Hg<sub>2</sub>ZnSeTe<sub>2</sub> in P3m1, #156, under 4 GPa; Stillinger-Weber (force field); volume: 27 Å³ per atom
Co<sub>4</sub>Ga<sub>3</sub>Sn in P4/mmm, #123; r²SCAN; volume: 12 Å³ per atom
LiCrS<sub>2</sub> in C2/m, #12, under 6 GPa; PET-OMat-S (machine-learned potential) (remark: doubtful); volume: 15 Å³ per atom; vs experimental value: LiCrS2 (P-3m1) at ambient pressure: volume 15.57 Å³/atom (diffraction)
HfPbO<sub>4</sub> in Cmmm, #65; HSE06; volume: 13 Å³ per atom